Computed values

We ran r2SCAN meta-GGA on NbRuAs [Pnma, No. 62] and found that its calculated bandgap is 0.00 eV.
We ran HSE06 hybrid DFT on Ba2PI [R-3m, No. 166] and found that its calculated bandgap is 1.91 eV.
We ran HSE06 hybrid DFT on Sr2NiRuO6 [P4/mnc, No. 128] and found that its calculated bandgap is 0.59 eV.
We ran HSE06 hybrid DFT on KNaSe3 [Cmc21] and found that its calculated bandgap is 1.60 eV.
When CsRbInBr3 [Cmmm] is calculated with r²SCAN+rVV10, the calculated bandgap is 0.61 eV.
We ran HSE06 hybrid DFT on La2MgFeO6 [C2/m, No. 12] and found that its calculated bandgap is 2.31 eV.
We ran r²SCAN+rVV10 on TlRhCl6 [C2, No. 5] and found that its calculated bandgap is 1.88 eV.
When MoNiB [P2_1/m, No. 11] is calculated with r2SCAN meta-GGA, the calculated bandgap is 0.00 eV.
We ran HSE06 hybrid DFT on PdCrTaO6 [P4_2nm, No. 102] and found that its calculated bandgap is 1.87 eV.
When indium tantalate [Pbcn, No. 60] is calculated with HSE06 hybrid DFT, the calculated bandgap is 4.77 eV.
When Co3Se4O10Cl2 [C2/m, No. 12] is calculated with HSE06 hybrid DFT, the calculated bandgap is 4.24 eV.
As measured, Mg2PN3 (Cmc21) has an optical gap of 5.0 eV (at an unstated temperature, by diffuse reflectance spectroscopy). When Mg2PN3 [Cmc21] is calculated with HSE06 hybrid DFT, the calculated bandgap is 5.07 eV.
We ran HSE06 hybrid DFT on Ag5SiS4 [Pmmn] and found that its calculated bandgap is 0.00 eV.
When C17H12ClN3O5 [P-1, No. 2] is calculated with HSE06 hybrid DFT, the calculated bandgap is 2.93 eV.
When Ra3RhO6 [C2/m] is calculated with r2SCAN meta-GGA, the calculated bandgap is 0.54 eV.
When Ag2HgGeSe2S2 [C2, No. 5] is calculated with HSE06 hybrid DFT, the calculated bandgap is 1.08 eV.
We ran r2SCAN meta-GGA on MgAuZn2 [Pmmn] and found that its calculated bandgap is 0.00 eV.
We ran r2SCAN meta-GGA on YScFe4B4 [P4/mmm, No. 123] and found that its calculated bandgap is 0.00 eV.
We ran HSE06 hybrid DFT on BaRhSbO6 [P312, No. 149] and found that its calculated bandgap is 1.70 eV.
We ran HSE06 hybrid DFT on YSeBr [Pmmn, No. 59] and found that its calculated bandgap is 3.22 eV.
When C22H28I2N4Ni [P-1, No. 2] is calculated with HSE06 hybrid DFT, the calculated bandgap is 3.98 eV.
We ran r2SCAN meta-GGA on SrNiPdSi2 [I-4m2, No. 119] and found that its calculated bandgap is 0.00 eV.
When NaLi2InBr6 [R3] is calculated with HSE06 hybrid DFT, the calculated bandgap is 3.86 eV.
We ran HSE06 hybrid DFT on AcRhBr [R-3m, No. 166] and found that its calculated bandgap is 0.00 eV.
When AgCd3(CO3)4 [C2, No. 5] is calculated with HSE06 hybrid DFT, the calculated bandgap is 0.08 eV.
When Sr2MnPt2 [Immm] is calculated with r2SCAN meta-GGA, the calculated bandgap is 0.00 eV.
When TlAg2AsSe4 [I222, No. 23] is calculated with HSE06 hybrid DFT, the calculated bandgap is 0.59 eV.
We ran HSE06 hybrid DFT on Ba2CdCl6 [P2_1/c, No. 14] and found that its calculated bandgap is 5.68 eV.
We ran HSE06 hybrid DFT on Cs2CrCl5 [P4/mmm, No. 123] and found that its calculated bandgap is 3.06 eV.
When Tl5AtCl4 [C2/m, No. 12] is calculated with HSE06 hybrid DFT, the calculated bandgap is 2.71 eV.
When BaSrCuO3 [C2/m, No. 12] is calculated with HSE06 hybrid DFT, the calculated bandgap is 2.73 eV.
We ran HSE06 hybrid DFT on CsInSb [C2/m] and found that its calculated bandgap is 0.58 eV.